First-principles data

In the lab, Ni3Pb2S2 (R-3m) shows a volume of 17.51 Å³/atom (diffraction). Within PBE, Ni3Pb2S2 [I213] is found to have a cell volume per atom of 19.0 Å^3/atom.
ZrReP [#62] was studied in r2SCAN, where its cell volume per atom equals 15.7 Å^3/atom.
Experimentally, ZnSnAs2 (I-42d) has a volume of 25.04 Å³/atom (diffraction). chalcopyrite ZnSnAs2 was studied in r2SCAN, where its cell volume per atom equals 25.3 Å^3/atom.
AcBi2O4I [P4/mmm] was studied in r2SCAN+rVV10, where its cell volume per atom equals 20.0 Å^3/atom.